r²SCAN gives a neutral zinc monovacancy (site 4 of 8) in Zn$_{2}$SeTe (P3m1) (vs. pure elements, 48 atoms/cell) a ΔE$_{f}$ of 3.5 eV.
r²SCAN gives a nanosheet of ReTe$_{2}$ an ionization energy of 4.8 eV.
DFT-LDA gives the (10$\bar{1}$0) face of Ni$_{2}$YGe (P6$_{3}$/mmc) (slab thickness = 7.0 Å) (remark: doubtful: it includes the strain energy of another functional's geometry) an E$_{surf}$ of 2.2 J/m2.
HSE gives a neutral selenium monovacancy (site 2 of 4) in Ge$_{2}$SSe (Cm) (vs. pure elements, 48 atoms/cell) (remark: doubtful: it includes the strain energy of another functional's geometry) a ΔE$_{f}$ of 2.4 eV.
r²SCAN gives a neutral Mg vacancy (next to 3 S and 1 Se) in Mg2Cd2S3Se (R3m) (32-atom cell) (remark: doubtful: the moment doesn't fit the electron count, so bands are partly filled on this k-mesh) a net spin magnetic moment per cell of 1.556 Bohr magnetons and a maximum local spin moment of 0.345 Bohr magnetons.
HSE predicts that the (110) surface of SrGeF6 (Fm-3m) (5.9 Å film) has a CBM depth below vacuum of 2.6 eV.
r²SCAN gives aluminum-site mercury (next to 1 As and 3 P) in Al$_{6}$P$_{5}$As (C222) (on 1 of 24 sublattice sites) a substitution energy of 2.8 eV.
HSE gives sulfur-site tellurium (4-fold site) in V$_{3}$S$_{4}$ (P6$_{3}$/m) (on 1 of 16 sublattice sites) (remark: doubtful: it includes the strain energy of another functional's geometry) a substitution energy of 1.5 eV.
OFR2 gives a neutral tungsten monovacancy in WYO$_{4}$ (C2/c) (vs. pure elements, 24 atoms/cell) (remark: doubtful: it includes the strain energy of another functional's geometry) a ΔE$_{f}$ of 5.0 eV.
r²SCAN predicts that CuLuSi (P6$_{3}$/mmc) has a cell parameter a of 4.061 Å and a lattice constant c of 7.291 Å. Experimentally, CuLuSi (P63/mmc) has a = 4.13, c = 7.04 Å (diffraction).
GGA-PBEsol gives the (001) face of Cr$_{2}$Ti$_{3}$N$_{5}$ (Immm) (slab thickness = 7.3 Å) a net spin moment of 0.4 μ_B/atom.
r2SCAN+rVV10 gives magnesium-site gold (site 2 of 2) in Zn$_{3}$CdMg$_{2}$Te$_{6}$ (P1) (on 1 of 4 sublattice sites) a theoretical largest energy gap near the Fermi level of 1.389 eV and a theoretical E$_{LUMO}$ − E$_{HOMO}$ of 0.000 eV.